Calculated properties

zinc-blende ZnS (F-43m) (uniaxially strained by +3% along [001]) was studied in PBEsol, where its V/N equals 19 Å^3/atom. As measured, unstrained ZnS (F-43m) has a volume of 19.09 Å³/atom (diffraction). Within LDA+SOC, hcp rhenium (P63/mmc) ((10-10) in-plane biaxial strain of -1.5%) is found to have an average DOS within approximately ±0.2 eV of the Fermi level of 0.766 states/eV per atom. Within PBEsol, Al2PSb (P-4m2) is found to have a computed minimum direct band gap of 0.547 eV. RuSi (P63/mmc) was studied in PBEsol (remark: without LO-TO splitting), where its highest optical phonon frequency at Γ equals 393 cm-1.